Simulation summary

With PET-OMat-S (machine-learned potential), we obtain for β-Sn (I41/amd) (-3.6% uniaxial strain along [100], other dimensions held) (remark: without LO-TO splitting) a highest-frequency Γ mode without LO–TO splitting of 128 cm-1. In experiments on unstrained Sn (beta-Sn, body-centred tetragonal, I41/amd), the highest zone-centre phonon is 125.1 cm⁻¹ (300 K, Raman scattering). Calculations on LaAgO2 (P63/mmc) with TPSSh yield a calculated direct band gap of 3.961 eV.